DFT results

At the an optimally tuned hybrid (PBE-based) level, OsSi3P3H [Cmc21] shows a tuned share of exact exchange at short range of 9.9 % and a spread of the Wannier function that it's tuned on of 2.47 Å².

According to r²SCAN+U, chromium(II,III) fluoride [No. 69] has a volume of 15.1 Å³ per atom. Measurements on Cr2F5 (C2/c) find a volume of 12.85 Å³/atom (diffraction).

According to DFT (PBE), SmNi4Ge [Cmmm] (remark: 4f moments left out) has a magnetic moment of 0.00 μB per atom.

According to r²SCAN+rVV10, Sc2CCl2 [No. 166] has a magnetic moment of 0.00 μB per atom.